Simulation summary

B2 HfCo in Pm-3m | r2SCAN | G_VRH: 85.28 GPa | Hill-averaged Young's modulus: 215.9 GPa | single-crystal elastic constant C11: 274.6 GPa | single-crystal elastic constant C12: 93.22 GPa | single-crystal elastic constant C44: 81.84 GPa | maximum local spin moment: 1.415 Bohr magnetons
La2Mn2O3Se2 in I4/mmm, -1% uniaxial strain along [100] | MACE-MPA-0 (machine-learned potential) | strain energy per atom: 0.679 meV/atom | σ (uniaxial, tension positive): -1.171 GPa
NaMnAs in P4/nmm, -2.4% biaxial strain in the (110) plane | TASK | electron effective mass m*: 1.62 m₀
orthorhombic BaMgTe₂O₇ in Ama2 | LAK | electron effective mass m*: 0.99 m₀
palladosilicide (Pd₂Si), +2.4% [1-100] uniaxial strain | r2SCAN | mean atomic volume: 14.2 Å³/atom; vs lab value: unstrained Pd2Si (P-62m): volume = 13.94 Å³/atom (diffraction)
monoclinic NbMoS₄ in P2/m | PET-MAD-S 1.6 (machine-learned potential) (remark: doubtful: it includes the strain energy of another functional's geometry) | heat of formation: -0.93 eV per atom
Pb₅SnO₆, two-dimensional crystal | r2SCAN (remark: doubtful) | E_vac − E_VBM: 4.33 eV
WMo2Si6 in C222, -4.5% uniaxial strain along [010] | HSE06 | calculated E_g^dir: 1.016 eV
orthorhombic AlB₂Sb₃ in Fmm2 | rev-vdW-DF2 | mean atomic volume: 25.4 Å³/atom
orthorhombic ZrCoH₃ in Cmcm, ε_biax = -1.5% in the (001) plane | PBE | calculated E_gap: 0.00 eV
tetragonal AuBr in I4₁/amd, at 4 gigapascals | AM05 | harmonic mean of the directional hole effective masses: 0.221 m₀
monoclinic Hg₂SO₄ in P2/c, ε_biax = -2% in the (001) plane | r²SCAN+rVV10 | harmonic mean of the directional hole effective masses: 0.508 m₀